Crystal	Symmetry	System	Theory	Remark	Result	experimental value
AgBC₄N₃P	No. 160	under uniaxial strain of -1.2% in the [11-20] direction	PET-OMat-S (machine-learned potential)	-	strain energy Es -0.519 meV per atom; tension-positive uniaxial stress -0.032 GPa	-
alpha-O₇V₂Zn₂	No. 15	-	PET-OMAD-S (machine-learned potential)	-	cell volume per atom 13.3 Å3/atom	O7V2Zn2 (C2/m): volume 12.71 Å³/atom (diffraction)
NNa₃O₃Se	No. 161	using the Ag₃NO₃Se cell parameters	HLE17	doubtful	reciprocal of the direction-averaged inverse hole effective mass 8.747 m_0	-
La₂ScSn₂	No. 71	-	r2SCAN+D3(BJ)-ATM	-	cell volume per atom 30.4 Å3/atom	-
Al₂Cr₅Ti	No. 115	-	hybrid DFT (HSE06)	doubtful: it includes the strain energy of another functional's geometry	ΔEf 0.65 eV/atom	-
ordered Hf₀.₂₅Zr₀.₂₅Ti₀.₅Se₀.₅Te₁.₅	No. 6	-	r2SCAN+rVV10	-	DOS within ~0.4 eV of EF 0.361 states/eV per atom	-
CaO	-	under uniaxial strain of -1.2% in the [110] direction	DFT-PBEsol	-	cell volume per atom 13.5 Å3/atom	unstrained CaO (Fm-3m): volume 13.92 Å³/atom (300 K, diffraction)
Au₄Lu	No. 12	-	DFT (r2SCAN)	-	DOS within ~0.4 eV of EF 0.236 states/eV per atom	-